Mg2MoO5 (Cmcm) by DFT-PBEsol → V/N 11.9 Å³ per atom
Hf3Mn2Si4 (C2/m, monoclinic) by DFT-PBEsol → V/N 14.9 Å³ per atom
IrLaMgGe2 (F222, orthorhombic), I-4m2 ordering by MACE-MPA-0 (machine-learned potential) → V/N 19.8 Å³ per atom
Al3Pt3NbTi (Pmm2, orthorhombic) by PET-OMat-S (machine-learned potential) → V/N 15.7 Å³ per atom
CZTS (Ama2, orthorhombic) by DFT-r2SCAN → V/N 20.0 Å³ per atom [measured: Cu2ZnSnS4 (I-4): volume 20.02 Å³/atom (293 K, diffraction)]
C8H6N2O2Se4 (P-1, triclinic), biaxially strained by -0.8% in the (100) plane by rVV10 → V/N 13.0 Å³ per atom
Cu2Pd3W (P4/mmm, tetragonal) by DFT-PBEsol → V/N 13.6 Å³ per atom
Li6AsBi (P-6m2) by DFT-HSE06 → V/N 18.2 Å³ per atom
Pt8Nb3Hf (Immm, orthorhombic) by DFT-r2SCAN → V/N 16.5 Å³ per atom
WTl2F6 (P-3m1, trigonal) by DFT-r2SCAN → V/N 16.7 Å³ per atom
Ni2PtCo3W2 (Pmm2, orthorhombic) by MACE-MPA-0 (machine-learned potential) → V/N 12.5 Å³ per atom
GaAl3Ge4Se4 (R-3m, rhombohedral) by r²SCAN+D3(BJ) → V/N 24.1 Å³ per atom
CoRuNb (P63/mmc, hexagonal) by HSE12 → V/N 13.3 Å³ per atom
MgCa2O2I2 (C2/m, monoclinic) by PBEsol+D3(BJ) → V/N 20.9 Å³ per atom
GaAlIn2Se6 (R3m, rhombohedral), +1.5% uniaxial strain parallel to [11-20] by rev-vdW-DF2 → V/N 26.0 Å³ per atom
Hg2Cd2STe3 (P3m1, trigonal), biaxially strained by +0.5% in the (0001) plane by rev-vdW-DF2 → V/N 34.1 Å³ per atom